crystal & symmetry & system & experiment & functional & remark & result \\
\hline
Se$_{4}$SnSr$_{2}$ & Ama2 & - & - & WC & - & calculated widest gap near the Fermi level 1.854 eV; calculated gap between filled and empty levels 1.854 eV \\
BrOYb & P4/nmm & - & - & mTASK & doubtful; 4f levels left out & calculated widest gap near the Fermi level 6.852 eV \\
CdMgS$_{6}$Zn$_{4}$ & R3m & - & - & hybrid DFT (HSE06) & - & calculated widest gap near the Fermi level 2.811 eV; calculated gap between filled and empty levels 2.811 eV \\
Se$_{2}$Si & P2$_{1}$/c & Be on the Si site (Be$_{\mathrm{Si}}$) (site 2 of 2), 1/8 substitution & undoped Se2Si (phase not stated): band gap 2.4 eV & hybrid DFT (HSE06) & - & calculated widest gap near the Fermi level 2.331 eV; calculated gap between filled and empty levels 2.331 eV \\
HgSe$_{4}$SiTl$_{2}$ & I$\bar{4}$2m & neutral H in an interstitial position (H$_{\mathrm{i}}$), periodic cell with 32 atoms & - & r2SCAN+rVV10+SOC & - & calculated widest gap near the Fermi level 1.043 eV; calculated gap between filled and empty levels 0.000 eV \\
ZnN6 & C2 & - & - & hybrid DFT (HSE06) & - & calculated widest gap near the Fermi level 4.980 eV; calculated gap between filled and empty levels 4.980 eV \\
cubic CaO$_{3}$Si perovskite & Pm$\bar{3}$m & - & - & DD-RSH-CAM & - & calculated widest gap near the Fermi level 7.635 eV; calculated gap between filled and empty levels 7.635 eV \\
BiSF & Pnma & neutral F vacancy, 24-atom cell & - & HSE06+D3(BJ) & - & calculated widest gap near the Fermi level 1.726 eV; calculated gap between filled and empty levels 0.000 eV \\
ReO3-type O$_{3}$W & - & - & O3W (P21/c): band gap 2.7 eV (n-type) & HISS & - & calculated widest gap near the Fermi level 2.336 eV; calculated gap between filled and empty levels 2.336 eV \\
ordered Cd$_{0.5}$Zn$_{0.5}$S$_{0.25}$Se$_{0.75}$ & P3m1 & As on the Se site (As$_{\mathrm{Se}}$) (next to 4 Zn), 1/12 substitution & - & DFT (LDA) & doubtful & calculated widest gap near the Fermi level 0.494 eV \\
MnNa$_{2}$Se$_{4}$Sn & I$\bar{4}$ & - & - & hybrid DFT (HSE06) & - & calculated widest gap near the Fermi level 2.464 eV; calculated gap between filled and empty levels 2.464 eV; largest spin moment on one atom 4.533 μB \\
Ba$_{4}$Br$_{4}$Ge & C2/m & neutral Ba vacancy (V$_{\mathrm{Ba}}$) (next to 4 Br and 2 Ge), periodic cell with 27 atoms & - & hybrid DFT (HSE06) & - & calculated widest gap near the Fermi level 0.779 eV; calculated gap between filled and empty levels 0.475 eV \\
ordered Hf$_{0.25}$Zr$_{0.75}$S$_{1.5}$Se$_{0.5}$ & P2/m & Ta on the Zr site (Ta$_{\mathrm{Zr}}$) (site 3 of 3), 1/6 substitution & - & HSE06+D3(BJ) & doubtful & calculated widest gap near the Fermi level 0.650 eV; net spin moment of the cell 0.500 μB; largest spin moment on one atom 0.178 μB \\
chalcopyrite As$_{2}$MgSi & - & Y on the Mg site (Y$_{\mathrm{Mg}}$), 1/16 substitution & undoped As2MgSi (I-42d): band gap 1.83 eV & AM05 & - & calculated widest gap near the Fermi level 1.137 eV; calculated gap between filled and empty levels 0.000 eV \\
ordered Ga$_{0.875}$Al$_{0.125}$Se$_{0.75}$S$_{0.25}$ & P3m1 & Bi on the S site (Bi$_{\mathrm{S}}$) (next to 3 Ga), 1/6 substitution & - & optB88-vdW & - & calculated widest gap near the Fermi level 0.744 eV; calculated gap between filled and empty levels 0.000 eV \\
ordered Sn$_{0.25}$Ge$_{0.75}$O$_{2}$ & C2 & Sb on the Ge site (Sb$_{\mathrm{Ge}}$) (site 2 of 2), 1/6 substitution & - & hybrid DFT (HSE06) & - & calculated widest gap near the Fermi level 2.049 eV; calculated gap between filled and empty levels 1.452 eV; net spin moment of the cell 1 μB; largest spin moment on one atom 0.237 μB \\